First-principles data

When nickel tin fluoride (NiSnF₆) [R3̄, rhombohedral] (-3% uniaxial strain along [0001]) is calculated with MACE-MPA-0 (machine-learned potential), the atomic volume is 13.8 Å^3/atom. When unstrained NiSnF6 (R-3) is measured, the volume is 13.18 Å³/atom (diffraction). When vanadium molybdenum chromium oxide (VMo₂CrO₆) [R3, rhombohedral] (at 8 GPa) is calculated with rMS-RPBEl, the D(E) averaged from about 0.2 eV below to about 0.2 eV above EF is 0.431 states/eV per atom. When Nd3PbN [Pm-3m] is calculated with r²SCAN, the D(E) averaged from about 0.2 eV below to about 0.2 eV above EF is 2.852 states/eV per atom, the spin polarization P close to the Fermi level is 99.07 % and the highest spin magnetic moment among all atomic sites is 3.356 Bohr magnetons. We ran PET-OMAD-S (machine-learned potential) on lead cadmium sulfide (Pb₅CdS₆) [C2/m, monoclinic] and found that its E_f is -0.54 eV atom⁻¹. When potassium silver fluoride (K₂AgF₅) [P4/mmm, tetragonal] is calculated with PBEsol, the D(E) averaged from about 0.4 eV below to about 0.4 eV above EF is 0.430 states/eV per atom, the C11 is 34.00 GPa, the C12 is 6.27 GPa, the C13 is 11.48 GPa, the C33 is 63.31 GPa and the C44 is -2.51 GPa. When La2AgCuSi2 [P-6m2] is calculated with r²SCAN, the atomic volume is 22.7 Å^3/atom. We ran r²SCAN on CaCu4P2 [R-3m] (-0.5% biaxial strain in the (0001) plane) and found that its unit-cell parameter a is 3.974 Å, its c is 22.45 Å, its density is 5.780 g/cm3, its mean nearest-neighbour distance is 2.418 Å, its minimum first-shell distance around P is 2.313 Å and its d_max from P to its first coordination shell is 2.349 Å. We ran WC on vanadium niobium molybdenum phosphide (VNbMoP₃) [R3, rhombohedral] and found that its D(E) averaged from about 0.2 eV below to about 0.2 eV above EF is 0.502 states/eV per atom.